DFT-PBEsol run on tetragonal CsLiMnTe2 (I-4m2), (001) in-plane biaxial strain of -0.8% (remark: not the ground state) finished: lowest zone-center optical phonon frequency (negative if imaginary) = 53.82 1/cm
DFT (r2SCAN) run on Zn8S3Se5 (R3m) finished: enthalpy of formation = -0.89 eV per atom
DFT-PBEsol run on HfMoN2 (Pnnm) finished: cell volume per atom = 10.7 Å³/atom
SOGGA run on Nb4N3 (R-3m) finished: cell volume per atom = 11.7 Å³/atom
r2SCAN+D3(BJ)-ATM run on orthorhombic MgVO3 (Cmcm) finished: enthalpy of formation = -2.81 eV per atom
MS-PBEl run on TiRuAl (P-62m) finished: density of states within about 0.2 eV of the Fermi energy = 0.888 states/eV per atom
DFT-PBEsol run on orthorhombic SnSiO4 (Pmn2_1) finished: lowest zone-center optical phonon frequency (negative if imaginary) = 124.3 1/cm, Tr(κ_L)/3 at 300 K = 15.02 W m⁻¹ K⁻¹, directionally averaged lattice thermal conductivity at 300 K without isotope scattering = 15.36 W m⁻¹ K⁻¹
PBEsol+SOC run on tetragonal BaLaPd2 (P4/mmm) finished: density of states within about 0.2 eV of the Fermi energy = 0.564 states/eV per atom, mean carrier speed at the Fermi energy = 4.569 10⁵ m/s
PET-MAD-S 1.6 (machine-learned potential) run on tetragonal CaCu2SiS4 (I-42m) finished: elastic tensor component C44 = 28.93 GPa, Poisson's ratio ν_H in the Hill approximation = 0.365, longitudinal sound velocity v_l (polycrystalline) = 5.010 km s⁻¹, shear sound speed (polycrystalline) = 2.307 km s⁻¹, θ_D from elastic constants = 287.9 K
SevenNet-l3i5 (machine-learned potential) run on orthorhombic PtAlO4 (Cmmm) finished: cell volume per atom = 10.3 Å³/atom
PET-MAD-S 1.6 (machine-learned potential) run on cubic scandium trifluoride finished: cell volume per atom = 16.4 Å³/atom [experiment: volume = 16.15 Å³/atom (300 K, diffraction)]
DFT-PBEsol run on hexagonal MnSi2 (manganese disilicide) (P6_222) finished: lowest zone-center optical phonon frequency (negative if imaginary) = 105.1 1/cm
DFT-PBEsol run on monoclinic CsK2Co3Se6 (C2/m) finished: bulk modulus B = 59 GPa
HSE06+D3 run on orthorhombic CClN (Pmmn), at a pressure of 1.5 GPa finished: cell volume per atom = 18.4 Å³/atom [experiment: CClN (Pmmn) at ambient pressure: volume = 21.63 Å³/atom (diffraction)]
DFT (r2SCAN) run on orthorhombic HfS2 (hafnium disulphide) (Pca2_1) (remark: without LO-TO splitting) finished: ω_max(Γ) = 385 1/cm [experiment: HfS2 (P-3m1): highest zone-centre phonon = 338 cm⁻¹ (Raman at room temperature)]
r2SCAN+D3(BJ) run on trigonal WMo3Se4Te4 (P3m1), shear strain of +3.38% between the [1-100] and [11-20] directions (remark: without LO-TO splitting) finished: ω_max(Γ) = 343 1/cm
DFT (r2SCAN) run on hexagonal LaPd2Ga (P6_3/mmc) finished: electrical resistivity at 300 K = 21.8 micro-ohm cm
PET-MAD-S 1.6 (machine-learned potential) run on orthorhombic BaSrPt2Ge6 (Amm2), uniaxial strain ∥ [001]: -1.5% finished: cell volume per atom = 21.0 Å³/atom
hybrid DFT (HSE06) run on trigonal BeZn3Se4 (P3m1) finished: calculated band-gap energy = 2.85 eV
r2SCAN+rVV10 run on tetragonal NaAgAl2S4 (I-4) finished: directionally averaged hole effective mass (harmonic mean) = 1.817 m₀
DFT-PBEsol run on ScSi2 (Cmcm) finished: cell volume per atom = 16.2 Å³/atom [experiment: ScSi2 (P6/mmm): volume = 15.02 Å³/atom (diffraction)]
DFT-PBEsol run on monoclinic NaMg2InSe3S (Cm) finished: enthalpy of formation = -1.01 eV per atom
PET-MAD-S 1.6 (machine-learned potential) run on orthorhombic MgHg2ZnTe4 (Pmm2) finished: cell volume per atom = 33.2 Å³/atom
hybrid DFT (HSE06) run on orthorhombic CdBe4S2Se3 (Imm2) finished: calculated band-gap energy = 3.09 eV
r2SCAN+rVV10 run on Zr3S4Se2 (Cm) finished: lattice constant a = 13.60 Å, cell length b = 3.712 Å, c = 8.785 Å, density ρ = 4.337 g/cm^3, average nearest-neighbor distance ⟨d_NN⟩ = 2.586 Å, conventional unit-cell parameter β = 104.8 degrees
HSEsol run on trigonal Al2BAs3 (P3m1), uniaxial strain ∥ [0001]: +0.5% finished: calculated band-gap energy = 1.18 eV
MACE-MPA-0 (machine-learned potential) run on Rb2FeRuO6 (R3m) finished: cell volume per atom = 16.7 Å³/atom
optB88-vdW run on orthorhombic CdMn2NAs (Cmcm) finished: magnetic moment = 0.00 μ_B/atom
Stillinger-Weber (force field) run on trigonal Cd4SSeTe2 (P3m1) finished: Voigt–Reuss–Hill shear modulus = 25.12 GPa, polycrystalline Young's modulus (Hill) = 64.20 GPa, elastic tensor component C11 = 81.21 GPa, elastic tensor component C12 = 31.86 GPa, elastic tensor component C13 = 29.37 GPa, elastic tensor component C33 = 90.29 GPa
hybrid DFT (HSE06) run on Hg2Zn4TeSSe4 (C2), +3.6% shear strain between [100] and [010] finished: calculated band-gap energy = 1.24 eV
DFT (r2SCAN) run on tetragonal Ba4MgIn (P4/mmm) finished: enthalpy of formation = -0.23 eV per atom
DFT (r2SCAN) run on orthorhombic Sc3GaN4 (Cmmm), (010) in-plane biaxial strain of -0.5% finished: lowest zone-center optical phonon frequency (negative if imaginary) = 90.99 1/cm